TaCoSi2 (space group Pmmm) by PET-OMat-S (machine-learned potential) -> formation energy per atom -0.22 eV/atom
MgO (space group Fm-3m) by DFT-PBEsol -> cell volume per atom 9.4 Å³/atom [experiment: volume = 9.28 Å³/atom (77 K, diffraction)]
rutile (TiO2), (001) biaxial strain, ε_∥ = +1%, ε_⊥ = 0 by GFN1-xTB (tight binding) (remark: without LO-TO splitting) -> maximum zone-center phonon frequency (no LO-TO splitting) 645 1/cm [experiment: unstrained TiO2 (P42/mnm): highest zone-centre phonon = 828 cm⁻¹ (300 K, polarised Raman)]
hexagonal CdTe, -3% equibiaxial strain in (0001) by HSE06@PBE -> theoretical min. direct gap 1.253 eV [experiment: CdTe (P63mc): band gap = 1.47 eV (film, UV-Vis absorption)]
Sc2InAlN4 (space group I-4m2) by PBE0 -> theoretical min. direct gap 3.520 eV
Al4PAs2Sb (space group No. 6) by GFN1-xTB (tight binding) -> energy difference ΔE with respect to the Pmm2 ordered configuration 0.056 meV atom⁻¹
ordered W0.25Mo0.75 (space group No. 65), under uniaxial strain of -1.5% in the [010] direction by EAM (force field) -> lowest ω_opt(Γ) (< 0 if imaginary) 97.07 1/cm
C5Si (space group No. 156), +0.75% equibiaxial strain in (0001) by DFT-r2SCAN -> cell volume per atom 7.3 Å³/atom